{"compound": "Mg₃BeSeTe₃", "space_group": "Pmm2", "method": "HSE06 hybrid DFT", "remark": "without LO-TO splitting", "highest-frequency Γ mode without LO–TO splitting [cm⁻¹]": 440}
{"compound": "InAlMo₂O₈", "space_group": "P-3m1", "method": "r2SCAN meta-GGA", "remark": "without LO-TO splitting", "highest-frequency Γ mode without LO–TO splitting [cm⁻¹]": 1010}
{"compound": "MgWO₄", "space_group": "I4₁/a", "method": "DFT (PBEsol)", "remark": "without LO-TO splitting", "highest-frequency Γ mode without LO–TO splitting [cm⁻¹]": 884, "experiment": "MgWO4 (wolframite, P2/c): highest zone-centre phonon = 916.8 cm⁻¹ (single crystal, Raman scattering)"}
{"compound": "Mg₃InGaO₆", "space_group": "R3m", "method": "r²SCAN+D3(BJ)-ATM", "remark": "without LO-TO splitting", "highest-frequency Γ mode without LO–TO splitting [cm⁻¹]": 705}
{"compound": "FrPtH₂", "space_group": "Cmcm", "method": "HSE06 hybrid DFT", "remark": "without LO-TO splitting", "highest-frequency Γ mode without LO–TO splitting [cm⁻¹]": 1621}
{"compound": "NaZr₂BiTe₂", "space_group": "R-3m", "method": "r2SCAN meta-GGA", "remark": "without LO-TO splitting", "highest-frequency Γ mode without LO–TO splitting [cm⁻¹]": 191}
{"compound": "IrCuZnAl", "space_group": "I-4m2", "system": "with the lattice vectors of IrCuZnGa", "method": "r2SCAN meta-GGA", "remark": "without LO-TO splitting", "highest-frequency Γ mode without LO–TO splitting [cm⁻¹]": 302}
{"compound": "CdBe₂S₂Se", "space_group": "Imm2", "method": "PET-OMat-S (machine-learned potential)", "remark": "without LO-TO splitting", "highest-frequency Γ mode without LO–TO splitting [cm⁻¹]": 550}